DFT results

compound, symmetry, case, observed, method, calculated smallest direct gap [eV]
HfZrNi2Sn2, "R3m, #160", -, -, GW (G0W0@PBE), 1.130
Sn3SSe5, -, 2D sheet, -, LDA, 0.728
α-LiAlO2, R-3m, "+2.4% uniaxial strain along [1-100], other dimensions held", -, SCAN, 6.724
Cd3ZnSe4, P3m1, -, -, PBE0@PBE, 2.269
MgZnO2, "Pm, #6", -1% biaxial strain in the (010) plane, "MgZnO2 (alloy, P63mc): band gap 4.5 eV (film)", vdW-DF-cx, 1.808
GeSiO4, "Cc, #9", -0.8% biaxial strain in the (001) plane, -, PBE0@PBE, 6.848
AuCu2I3, "P3m1, #156", -1.2% uniaxial strain along [11-20], -, PBEsol, 0.484
InAl3O6, R3, +1% biaxial strain in the (0001) plane, -, HSE06@PBE, 5.375
silicon(IV) oxide (SiO2), "Fddd, #70", -, "SiO2 (P42/mnm): optical gap 8.75 eV (single crystal, 290 K, optical absorption threshold)", HSE06@PBE, 7.455
wurtzite SiGe, P63mc, +0.8% biaxial strain in the (10-10) plane, -, PBE0, 1.714
BaSrZr2O6, "Fm-3m, #225", -, -, PBE0@PBE, 5.826
Sr2BiTaO6, Pmm2, -, -, PBE0, 3.884
Pb2SnHfO6, "P4/mmm, #123", -, -, PBE0, 4.330
Ge4SSe7, C2, +1% biaxial strain in the (010) plane, -, PBE, 1.745
InGaAl2N4, "P3m1, #156", +1% uniaxial strain along [0001], -, GW (G0W0@PBE), 2.023
Mg2SSe, "R-3m, #166", -, -, PBE, 2.626